First-principles data

In experiments on bulk Ga2O3 (β, C2/m), the optical gap is 4.55 eV (single crystal, (010) face, UV transmission). According to TM, Rh2O3(II)-type gallium oxide(010) (thickness t = 7.5 Å) has a theoretical band gap of 1.15 eV.
According to hybrid DFT (HSE06), AgBaI$_3$ in C2/m has a theoretical band gap of 3.72 eV.
According to hybrid DFT (HSE06), Ge$_3$Mg$_6$SiY$_4$ in P1 has a theoretical band gap of 0.00 eV.
In experiments on bulk PbSnO3 (Fd-3m), the band gap is 2.8 eV (powder, UV-vis diffuse reflectance). At the hybrid DFT (HSE06) level, the (11-20) surface of PbSnO3 in R-3c (11.6 Å film) shows a theoretical band gap of 2.49 eV.
At the HISS level, AgBaBiTe$_3$(010) in P2$_1$/m (thickness t = 6.8 Å) shows a theoretical band gap of 1.48 eV.
At the hybrid DFT (HSE06) level, the (100) surface of ThCr2Si2-type SrCo2Si2 in I4/mmm (3.9 Å film) shows a theoretical band gap of 0.00 eV.
According to hybrid DFT (HSE06), a (001) film of Ag$_4$Cu$_5$ (thickness ≈ 12 Å, indexed as {531} in the underlying cubic cell, Pt substituted for the outermost Ag) has a theoretical band gap of 0.00 eV.
At the hybrid DFT (HSE06) level, Nb$_{11}$Ti in P2/m shows a theoretical band gap of 0.00 eV.